{"formula": "ZrLaC", "sg": "Pmmn", "xc": "PET-OMat-S (machine-learned potential)", "E_f [eV per atom]": -0.44}
{"formula": "CsKNaLuF6", "sg": "I-4", "xc": "PBEsol", "remark": "doubtful: the cell and its end members may not have kept one structure", "mixing enthalpy with respect to I4/m K2NaLuF6 and I4/m Cs2NaLuF6 [meV per atom]": 8.330}
{"formula": "Zr2TiAu", "sg": "P4/mmm", "xc": "EAM (force field)", "volume [Å3/atom]": 20.9}
{"formula": "SnPt4Zr", "sg": "F-43m", "xc": "LDA+SOC", "density of states within about 0.2 eV of the Fermi energy [states/eV per atom]": 0.565}
{"formula": "NbTi2C2N", "sg": "P3m1", "xc": "HSE12+SOC", "calculated E_gap [eV]": 0.00}
{"formula": "indium monoselenide", "sg": "Pnnm", "xc": "r2SCAN", "lowest ω_opt(Γ) (< 0 if imaginary) [cm^-1]": 36.33, "mean electronic dielectric constant ε∞": 9.733, "n_avg (long-wavelength limit, mean over directions)": 3.120, "measured": "InSe (R3m): electronic permittivity 7.4 (in the basal plane)"}
{"formula": "MgCdHg2S4", "sg": "Pm", "xc": "r2SCAN", "volume [Å3/atom]": 25.0}
{"formula": "BaSe2S", "sg": "P-42_1m", "xc": "r2SCAN", "average electron effective mass [mₑ]": 0.50}
{"formula": "RuPtGa2", "sg": "Fm-3m", "xc": "PBEsol+DMFT", "calculated E_gap [eV]": 0.00}
{"formula": "dicobalt silicide", "sg": "Fm-3m", "xc": "r2SCAN", "volume [Å3/atom]": 11.9, "measured": "Co2Si (Pnma): volume 10.89 Å³/atom (diffraction)"}
{"formula": "ZnCd2CaS4", "sg": "R3m", "xc": "PET-MAD-S 1.6 (machine-learned potential)", "remark": "doubtful: the cell is unstable against strain in DFT", "bulk modulus B0 [GPa]": 56}
{"formula": "PbCdGeO4", "sg": "Pmc2_1", "xc": "r2SCAN", "volume [Å3/atom]": 14.0}
{"formula": "TiHf2CN2", "sg": "I4mm", "xc": "PBEsol", "lowest ω_opt(Γ) (< 0 if imaginary) [cm^-1]": 134.8}
{"formula": "Ba2LiSbO", "sg": "P4/mmm", "xc": "PBEsol", "remark": "without LO-TO splitting", "highest optical phonon frequency at Γ [cm^-1]": 253}
{"formula": "spinel V2MgO4", "xc": "r²SCAN+D3(BJ)-ATM", "remark": "not the ground state", "volume [Å3/atom]": 10.5, "measured": "volume 10.66 Å³/atom (diffraction)"}
{"formula": "VGeAs", "sg": "I4mm", "xc": "r²SCAN+SOC", "remark": "doubtful: it includes the strain energy of another functional's geometry", "E_f [eV per atom]": -0.15}
{"formula": "InWTi2", "sg": "P4/mmm", "xc": "optB86b-vdW", "density of states within about 0.2 eV of the Fermi energy [states/eV per atom]": 0.674, "average band velocity magnitude at EF [10⁵ m/s]": 3.311}
{"formula": "In2HgCu2Se4S", "sg": "Cm", "xc": "PBEsol", "volume [Å3/atom]": 24.2}
{"formula": "Pd2B", "sg": "Pnnm", "xc": "BLYP", "volume [Å3/atom]": 13.7, "measured": "volume 12.47 Å³/atom (diffraction)"}
{"formula": "LiHfPtIn", "sg": "F-43m", "xc": "PBEsol", "E_f [eV per atom]": -0.76}
{"formula": "SrSnS2", "sg": "R-3m", "xc": "PBEsol", "average electron effective mass [mₑ]": 0.26}
{"formula": "Fe2Na2OSe2", "sg": "I4/mmm", "xc": "HSE06", "largest on-site spin moment [μ_B]": 3.509, "measured": "ordered moment 3 μB (powder, for Fe, 57Fe Mössbauer hyperfine field extrapolated to 0 K)"}
{"formula": "AlZn2AgS4", "sg": "I-42m", "xc": "HSE06", "E_f [eV per atom]": -0.91}
{"formula": "AlCo3", "sg": "Fm-3m", "xc": "optPBE-vdW", "volume [Å3/atom]": 11.4}